DFT results

Q: What does PBEsol give for a ScGaAlN₃(112̄0) slab (P3m1) (thickness t = 9.2 Å)?
A: The E_vac − E_VBM is 4.48 eV.

Q: What does PBEsol give for a sheet of ZrSeS₂?
A: The computed largest energy gap near the Fermi level is 0.709 eV and the computed highest occupied to lowest unoccupied eigenvalue gap is 0.709 eV.

Q: What does PBEsol give for a (0001) film of Ti3In (about 7 Å thick, with Hf for the outermost In)?
A: The average nearest-neighbor distance ⟨dNN⟩ is 2.835 Å, the out-of-plane distance between the outermost atoms is 5.167 Å and the separation between a replacement atom and the closest atom in the rest of the thin film is 2.932 Å.

Q: What does PBEsol+D3 give for a β-tin nitride(0001) slab (P6₃/m) (thickness t = 3.5 Å)?
A: The computed energy band gap is 1.21 eV.
As measured, bulk Sn3N4 (Fd-3m) has a band gap of 1.6 eV (powder, soft X-ray absorption and emission spectroscopy).